Calculated properties

We ran r²SCAN+D3(BJ) on Tl2O2ClI (space group Pmm2, #25) and found that its E_f is -0.78 eV atom⁻¹.

When LuBiO4 (space group C2/c, #15) (on the lattice of ScBiO4) is calculated with SevenNet-l3i5 (machine-learned potential) (remark: without LO-TO splitting), the highest phonon wavenumber at q = 0 (without LO–TO splitting) is 622 cm⁻¹.

When orthorhombic GdScO3 (+3% uniaxial strain along [100], other dimensions held) is calculated with TASK, the magnetization M is 1.40 μB/atom.

When YSc3In2N6 (space group P2/m, #10) is calculated with r²SCAN+SOC, the direction-averaged hole mass mh (harmonic mean) is 0.387 m0.

We ran LDA on Ca3AsBr3 (space group Pm-3m) and found that its volume per atom is 27.4 A^3/atom.

When PtPd2 (space group Cmcm, #63) (-1.5% uniaxial strain along [001]) is calculated with PBEsol, the volume per atom is 14.6 A^3/atom.

We ran HSE12s on InGaAsBi (space group P3m1, #156) (remark: without LO-TO splitting) and found that its highest phonon wavenumber at q = 0 (without LO–TO splitting) is 239 cm⁻¹.

We ran r²SCAN+rVV10 on CoAl2 (space group P-62m, #189) and found that its average DOS within approximately ±0.2 eV of the Fermi level is 0.324 states/eV per atom.

We ran LDA on SrIrZn2 (space group R3m, #160) (-3% biaxial strain in the (0001) plane) and found that its average DOS within approximately ±0.2 eV of the Fermi level is 0.434 states/eV per atom and its mean carrier speed at the Fermi energy is 4.150 10⁵ m/s.

When KNa2Au3SbAs (space group R3m) is calculated with LDA (remark: without LO-TO splitting), the highest phonon wavenumber at q = 0 (without LO–TO splitting) is 232 cm⁻¹.

When ReB2 (space group R-3m, #166) (-1.6% biaxial strain in the (10-10) plane) is calculated with PBEsol, the volume per atom is 8.6 A^3/atom. Experimentally, unstrained ReB2 (P63/mmc) has a volume of 9.08 Å³/atom (diffraction).

When In2Al2N3Sb (space group Cm, #8) is calculated with HISS+SOC, the calculated energy band gap is 0.00 eV.